Within PBE+D3(BJ), a (110)-oriented surface of B1 AlN (5.7 Å slab) is found to have a calculated band gap of 0.8 eV. Experiment gives bulk AlN (wurtzite, P63mc) a band gap of 6.0 eV (300 K). Within PBE0@PBE, trigonal CaCd<sub>2</sub>P<sub>2</sub> (space group No. 164) is found to have a calculated band gap of 2.2 eV. As measured, it has a band gap of 1.58 eV (powder, photoluminescence). tetragonal Fe<sub>2</sub>Ni<sub>9</sub>Pt (space group No. 123) was studied in PBEsol, where its calculated band gap equals 0.0 eV. Within HSE06@PBE, rhombohedral F<sub>3</sub>Ga is found to have a calculated band gap of 7.0 eV. Experiment gives it a band gap of 9.8 eV.